Calculated properties

DFT (r2SCAN) gives LaNi2Si (R-3m) an electronic DOS in a window of about ±0.4 eV centered on the Fermi energy of 0.672 states/eV per atom. DFT (r2SCAN) gives O substituting for N (next to 4 In and 2 Y) in YIn3N4 (Pm-3m) (1 in 16) an electronic DOS in a window of about ±0.4 eV centered on the Fermi energy of 0.048 states/eV per atom. WC predicts that the ordered Ge₀.₅Si₀.₅O₂ (010) surface (Cmmm) (12.3-Å-thick slab) (remark: doubtful: it includes the strain energy of another functional's geometry) has a specific surface energy of 1.11 J/m². DFT (r2SCAN) gives Se substituting for Cl (site 3 of 3) in Na4AgCl5 (C2/m) (1 in 15) a net spin magnetisation per cell of 0.999 μ_B and a largest local spin magnetic moment μ_spin of 0.249 μ_B. DFT (PBEsol) predicts that the (111) surface of Ag (Fm-3m) (11.7 Å film) has an electronic DOS in a window of about ±0.2 eV centered on the Fermi energy of 0.276 states/eV per atom. HSE06@PBE gives the ordered Mg₀.₅Zn₀.₅O (11-20) surface (P3m1) (9.9-Å-thick slab) a computed smallest direct gap of 3.755 eV. Experiment gives Mg0.5Zn0.5O (alloy, P63mc) a band gap of 4.5 eV (film). DFT (PBEsol) predicts that VMn (Pm-3m) has an electronic DOS in a window of about ±0.4 eV centered on the Fermi energy of 0.536 states/eV per atom. SevenNet-0 (machine-learned potential) predicts that a neutral Cd monovacancy (VCd) (site 1 of 2) in ordered Ba₀.₅Sr₀.₅Cd₂P₂ (C2/m) (30-atom supercell, elemental reference states) has an E_form of 1.20 eV. HSE06@PBE gives a (001)-oriented film of ordered Hf₀.₅Zr₀.₅O₂ (t_film ≈ 8 Å, surface ∥ parent {101}_tet, S replacing the outermost O) a computed smallest direct gap of 3.407 eV. DFT (PBE) gives magnesium germanium nitride (P3m1) (remark: doubtful: it includes the strain energy of another functional's geometry) an E_form of -0.36 eV atom⁻¹. optB88-vdW gives the face-centered cubic gold (001) surface (10.2-Å-thick slab) a specific surface energy of 1.12 J/m². When Au (fcc, Fm-3m) is measured, the mean surface energy is 1.4 J/m². PET-MAD-S 1.6 (machine-learned potential) gives Al₂As₅In₄N (Cm) a shear sound speed (polycrystalline) of 2.414 km/s and a ΘD (elastic) of 278.9 K. DFT (PBEsol) gives neutral Pt on the Zn site (PtZn) in Cu3Au-type Pt₃Zn (32-atom simulation cell) a mean outward relaxation of the nearest neighbours around the defect of 0.011 angstrom and a maximum host-atom displacement Δr_max of 0.011 angstrom. PBE+D3(BJ) predicts that a neutral Se monovacancy (v_Se) in vanadium(IV) selenide (P-3m1) (24-atom cell, V-rich growth conditions) has an E_form of 1.26 eV. DFT (PBEsol) predicts that the wurtzite indium(III) arsenide (11-20) surface (P6₃mc) (12.9-Å-thick slab) has an electron affinity of 4.27 eV. Measurements on InAs (phase not stated) find an electron affinity of 4.9 eV (vacuum-cleaved surface). DFT (PBE) gives the LiNiOS (11-20) surface (P3m1) (7.5-Å-thick slab) an electronic DOS in a window of about ±0.2 eV centered on the Fermi energy of 0.564 states/eV per atom. r2SCAN+rVV10 predicts that the (11-20) surface of MgSiO3 (R3c) (7.3 Å film) has an electron affinity of 2.65 eV. DFT (r2SCAN) predicts that NiPdSn₂Zr₂ (P-4m2) has a largest normal-mode wavenumber at the simulation cell's Brillouin-zone center of 226.0 cm-1 and a mixing enthalpy with respect to F-43m ZrNiSn and F-43m ZrPdSn of 10.14 meV atom⁻¹. DFT (PBEsol) gives the (001) surface of HfTa2Si6 (C222) (13.3 Å film) a specific surface energy of 2.59 J/m². DFT (PBEsol) gives a neutral H interstitial defect (Hᵢ) in AlBN₂ (Pmc2₁) (64-atom simulation cell) a net spin magnetisation per cell of 1 μ_B and a largest local spin magnetic moment μ_spin of 0.128 μ_B. hybrid DFT (HSE06) gives the (001) facet of laurite (ruthenium disulphide) (11.2-Å-thick slab) an electron affinity of 3.81 eV. DFT (PBEsol) predicts that Ag₈F₃O (P-3m1) has an electronic DOS in a window of about ±0.4 eV centered on the Fermi energy of 0.157 states/eV per atom and a mixing enthalpy with respect to P-3m1 Ag₂F and P-3m1 Ag₂O of -6.797 meV atom⁻¹. DFT (PBEsol) gives the (100) surface of Hf5NbN6 (C2/m) (9.5 Å film) a workfunction of 3.67 eV. PBE+D3(BJ) gives a sheet of NbWS2Se2 (Cm) (1 layer) an E_form of -0.76 eV atom⁻¹.